{"compound": "B3 C1 Ho1 V1", "space_group": "#55", "method": "DFT-PBE", "unit-cell parameter a [Å]": 5.817, "lattice constant b [Å]": 11.03, "c-axis length [Å]": 3.577}
{"compound": "Bi1 Li2 Nb1 O6", "space_group": "#146", "method": "DFT-PBE", "unit-cell parameter a [Å]": 5.280, "c-axis length [Å]": 14.17, "volumetric mass density [g/cm3]": 5.995, "mean distance to the closest neighbouring atom [Å]": 1.985, "shortest center-to-vertex distance in the Li coordination polyhedron [Å]": 1.985, "longest Li–X distance (X = first-shell neighbor) [Å]": 2.278}
{"compound": "K4 O6 Sb1 Ta1", "space_group": "#143", "system": "ε_[0001] = -1.5%, uniaxial", "method": "DFT-PBE", "unit-cell parameter a [Å]": 6.129, "c-axis length [Å]": 6.490, "volumetric mass density [g/cm3]": 4.366, "mean distance to the closest neighbouring atom [Å]": 2.199, "shortest center-to-vertex distance in the K coordination polyhedron [Å]": 2.534, "longest K–X distance (X = first-shell neighbor) [Å]": 3.571}
{"compound": "WTiO4", "space_group": "Cmmm", "method": "DFT-PBEsol", "unit-cell parameter a [Å]": 6.622, "lattice constant b [Å]": 6.851, "c-axis length [Å]": 2.835, "volumetric mass density [g/cm3]": 7.637, "mean distance to the closest neighbouring atom [Å]": 1.968, "shortest center-to-vertex distance in the O coordination polyhedron [Å]": 1.952}
{"compound": "ordered K1.5Na0.5TeO3", "space_group": "#147", "system": "(0001) in-plane biaxial strain of -1.2%", "method": "DFT-PBEsol", "unit-cell parameter a [Å]": 6.024, "c-axis length [Å]": 6.736, "volumetric mass density [g/cm3]": 3.855, "mean distance to the closest neighbouring atom [Å]": 2.128, "shortest center-to-vertex distance in the Te coordination polyhedron [Å]": 1.868, "longest Te–X distance (X = first-shell neighbor) [Å]": 1.868}
{"compound": "ZrSi2-type hafnium digermanide", "system": "(001) in-plane biaxial strain of +0.5%", "experiment": "HfGe2 (Cmcm): a = 3.815, b = 15.004, c = 3.78 Å (diffraction, on the paper's own axes)", "method": "DFT-r2SCAN", "unit-cell parameter a [Å]": 3.804, "lattice constant b [Å]": 15.07, "c-axis length [Å]": 3.733, "volumetric mass density [g/cm3]": 10.05, "mean distance to the closest neighbouring atom [Å]": 2.669, "shortest center-to-vertex distance in the Ge coordination polyhedron [Å]": 2.582}
{"compound": "In1 O7 Sc1 Si2", "space_group": "#5", "method": "DFT-PBEsol", "unit-cell parameter a [Å]": 6.570, "lattice constant b [Å]": 8.581, "c-axis length [Å]": 4.717, "volumetric mass density [g/cm3]": 4.197, "mean distance to the closest neighbouring atom [Å]": 1.720}
{"compound": "Cr1 Pt1 S4", "space_group": "#10", "system": "(100) in-plane biaxial strain of +1%", "method": "rVV10", "unit-cell parameter a [Å]": 5.050, "lattice constant b [Å]": 3.585, "c-axis length [Å]": 6.146, "volumetric mass density [g/cm3]": 5.601, "mean distance to the closest neighbouring atom [Å]": 2.408, "shortest center-to-vertex distance in the Cr coordination polyhedron [Å]": 2.400}